Measurements on undoped GeO2 (rutile, P42/mnm) find a band gap of 4.6 eV (single crystal, spectroscopic ellipsometry). According to GW (G₀W₀@r2SCAN), a neutral O interstitial in α-cristobalite GeO2 (P41212) (24-atom cell) has a calculated widest gap near the Fermi level of 5.526 eV and a calculated gap between filled and empty levels of 5.526 eV. According to HSEsol, the neutral selenium vacancy (VSe) in CuHg2GaSe4 (I-42m, #121) (32-atom supercell) has a calculated widest gap near the Fermi level of 1.024 eV and a calculated gap between filled and empty levels of 1.024 eV. According to HSE06, Se substituting for Br in AcOBr (P4/nmm) (12.5% Se) has a calculated widest gap near the Fermi level of 3.330 eV, a calculated gap between filled and empty levels of 1.401 eV, a net spin moment of the cell of 1 μB and a largest spin moment on one atom of 0.488 μB. At the HSE06 level, a neutral Sc vacancy in ScGaAlN3 (Cmc21) (24-atom cell) shows a calculated widest gap near the Fermi level of 2.001 eV, a calculated gap between filled and empty levels of 0.305 eV, a net spin moment of the cell of 3 μB and a largest spin moment on one atom of 0.832 μB. At the HSE06 level, the neutral magnesium vacancy (VMg) (site 1 of 3) in Mg3Cd2ZnSe6 (P3m1, #156) (48-atom supercell) shows a calculated widest gap near the Fermi level of 1.717 eV, a calculated gap between filled and empty levels of 0.116 eV, a net spin moment of the cell of 2 μB and a largest spin moment on one atom of 0.343 μB. According to HSE06, the neutral platinum vacancy (VPt) (4-fold site) in RbPt2Se3 (R-3m, #166) (24-atom supercell) has a calculated widest gap near the Fermi level of 0.583 eV. At the HSE06 level, Sr3Ga3Si2SbO14 (P321, #150) shows a calculated widest gap near the Fermi level of 5.515 eV and a calculated gap between filled and empty levels of 5.515 eV. According to HSE06, lead incorporated on the lithium sublattice (PbLi) (site 2 of 5) in Li4TeO5 (P-1, #2) (1 of 16 replaced) has a calculated widest gap near the Fermi level of 3.153 eV and a calculated gap between filled and empty levels of 0.000 eV.